## BeMg7S6Se2 in P3m1, trigonal
r²SCAN results
volume: 22.4 Å^3/atom

## HgMgS2 in R3m, rhombohedral
GGA-PBEsol results
volume: 24.0 Å^3/atom

## greenockite (cadmium(II) sulfide), ε_[1-100] = +1%, uniaxial
Stillinger-Weber (force field) results
volume: 25.0 Å^3/atom
measured: unstrained CdS (P63mc): volume = 25.12 Å³/atom (diffraction)

## BCdCl2KO3Zn in R3, rhombohedral, under 0.5 GPa
PET-MAD-S 1.6 (machine-learned potential) results
volume: 22.1 Å^3/atom